At the r2SCAN meta-GGA level, ScTaO4 in C2/c (on the lattice of YTaO4) shows a lowest zone-centre optic mode frequency (negative when imaginary) of 64.34 1/cm, a relative permittivity εr (electronic contribution, averaged over directions) of 4.856 and a zero-frequency electronic refractive index (directional average) of 2.204. According to r2SCAN meta-GGA, Zr2Rh2AsP in P-4m2 has a unit-cell edge length a of 4.253 angstrom, a lattice constant c of 6.019 angstrom, a calculated density of 7.536 g/cm^3 and a mean nearest-neighbor separation of 2.599 angstrom. At the HSE06 hybrid DFT level, SnPbZn2SeTe3 in Pm (on the lattice of SnPbCd2SeTe3) shows a calculated VBM–CBM gap of 0.88 eV. At the DFT-LDA level, CuHg2BS4 in I-4 shows a heat of formation of -0.40 eV per atom. At the PBE0 level, AuAgF6 in R-3 shows a calculated min. direct gap of 2.410 eV. At the WC level, InGa3As2SbP in Pm (remark: doubtful: it includes the strain energy of another functional's geometry) shows a heat of formation of -0.20 eV per atom. At the SevenNet-0 (machine-learned potential) level, LuGa3SiGe3O14 in C2/m shows an elastic Debye temperature θD of 474.9 K. At the r2SCAN meta-GGA level, Al4P2AsSb in Amm2 (+1.5% biaxial strain in the (001) plane) shows a maximum first-shell bond length around arsenic of 2.501 angstrom and a strain perpendicular to the (001) plane of -1.458 %. At the PET-OMAD-S (machine-learned potential) level, Pb2CaSbBr2Cl in P4/mmm shows a cell volume per atom of 32.8 Å3/atom. At the r2SCAN meta-GGA level, Pt7Ni2 in P-31m (+1.6% biaxial strain in the (11-20) plane) shows a unit-cell edge length a of 4.806 angstrom, a lattice constant c of 6.767 angstrom, a calculated density of 18.48 g/cm^3, a mean nearest-neighbor separation of 2.687 angstrom, a shortest Ni nearest-neighbour distance of 2.682 angstrom and a maximum first-shell bond length around nickel of 2.805 angstrom. At the r2SCAN meta-GGA level, Fe5Ru in Cmmm shows a lowest zone-centre optic mode frequency (negative when imaginary) of 153.7 1/cm. According to vdW-DF3-opt1, FeAlGe in P4/nmm has a density of states N(E) averaged over approximately EF ± 0.4 eV of 0.652 states/eV per atom. According to PET-OMat-S (machine-learned potential), IrCo4 in R-3m has a heat of formation of 0.07 eV per atom. According to HSE12s, Pr2CoCu3B4 in C222 has a calculated VBM–CBM gap of 0.00 eV. According to DFT (PBEsol), FrCsAg2Te2 in P-3m1 has a B0 of 27 GPa. At the r2SCAN meta-GGA level, ordered Sn0.25Si0.75 in P3m1 (-3% uniaxial strain along [0001]) shows a unit-cell edge length a of 4.044 angstrom, a lattice constant c of 6.488 angstrom, a calculated density of 3.668 g/cm^3, a mean nearest-neighbor separation of 2.399 angstrom, a shortest Si nearest-neighbour distance of 2.326 angstrom and a maximum first-shell bond length around silicon of 2.556 angstrom. At the r2SCAN+D3(BJ)-ATM level, Hg3STeSe in Cc shows a mixing energy relative to Hg3SSe2 and Hg3STe2 in the Cc structure of 2.601 meV/atom. According to DFT-LDA, K2PtSe2 in Immm has a calculated min. direct gap of 1.369 eV. At the HSE12s level, NbCoGa2 in P4/mmm (-2% uniaxial strain along [100]) shows a calculated VBM–CBM gap of 0.00 eV. At the optB88-vdW+SOC level, ScCo2Sn in Fm-3m (at 20 GPa) shows a density of states N(E) averaged over approximately EF ± 0.2 eV of 0.395 states/eV per atom, a largest on-site spin moment of 0.574 Bohr magnetons and a largest orbital moment magnitude on any atom of 0.023 Bohr magnetons. In experiments on ScCo2Sn (Fm-3m) at ambient pressure, the ordered moment is 0.55 μB (for Co, magnetization at 5 K). At the AM05 level, ordered Rb0.5K1.5S in P-4m2 shows a cell volume per atom of 34.5 Å3/atom. At the r2SCAN meta-GGA level, ordered LiSe0.75S0.25 in P3m1 (remark: without LO-TO splitting) shows a highest phonon wavenumber at q = 0 (without LO–TO splitting) of 357 1/cm. According to r2SCAN meta-GGA, Ti2InGa in P4/mmm has a product of resistivity and electron mean free path in the ab plane of 9.788 10⁻¹⁶ Ω m² and a ρ × λ parallel to the c axis of 45.46 10⁻¹⁶ Ω m². According to SOGGA, LaCdZnAl2 in I-4m2 has a heat of formation of -0.34 eV per atom. At the DFT-LDA level, MoAl2 in Cmcm (remark: doubtful: it includes the strain energy of another functional's geometry) shows a heat of formation of -0.28 eV per atom. At the r2SCAN+rVV10 level, TaNb2HfC4 in P3m1 shows a cell volume per atom of 13.5 Å3/atom. At the r2SCAN meta-GGA level, NaZnSeH in R-3m (-0.75% biaxial strain in the (11-20) plane) shows a lattice constant c of 32.06 angstrom, a calculated density of 3.870 g/cm^3, a mean nearest-neighbor separation of 2.096 angstrom, a shortest Se nearest-neighbour distance of 2.474 angstrom, a maximum first-shell bond length around selenium of 2.481 angstrom and a strain perpendicular to the (11-20) plane of 0.438 %. At the B3PW91 level, AlRhF6 in R-3 (-1.5% uniaxial strain along [1-100]) shows a calculated min. direct gap of 4.540 eV. At the r2SCAN meta-GGA level, MgSnN2 in I-42d (+2% uniaxial strain along [100]) shows a lattice constant c of 9.491 angstrom, a calculated density of 5.068 g/cm^3, a mean nearest-neighbor separation of 2.083 angstrom, a shortest N nearest-neighbour distance of 2.078 angstrom, a maximum first-shell bond length around nitrogen of 2.099 angstrom and a mean strain normal to the load axis of -0.733 %. According to HSEsol, AgCuIn2 in Amm2 has a calculated VBM–CBM gap of 0.00 eV. At the revTPSS level, TaFeNiAl in F-43m shows a cell volume per atom of 13.0 Å3/atom. According to MACE-MPA-0+D3(BJ) (machine-learned potential), InGaSeTe in P3m1 (-0.5% biaxial strain in the (0001) plane) (remark: without LO-TO splitting) has a highest phonon wavenumber at q = 0 (without LO–TO splitting) of 245 1/cm.